DFT results

[DFT (PBE)] CsLiH4SO5 (space group Cm, #8), biaxially strained by +1.5% in the (001) plane: volume = 13.5 Å³ per atom; vs experiment: unstrained CsLiH4SO5 (Cm): volume 12.84 Å³/atom (diffraction)